First-principles data

crystal; space group; case; theory; average volume per atom [A^3/atom]; observed
pyrochlore lanthanum dititanate; Fd-3m, cubic; biaxially strained by +3% in the (110) plane; PET-MAD-S 1.6+D3(BJ) (machine-learned potential); 13.2; unstrained La2Ti2O7 (P21): volume = 12.65 Å³/atom (diffraction)
Ba2ScTaO6; Pmm2; -; MACE-MPA-0 (machine-learned potential); 14.5; -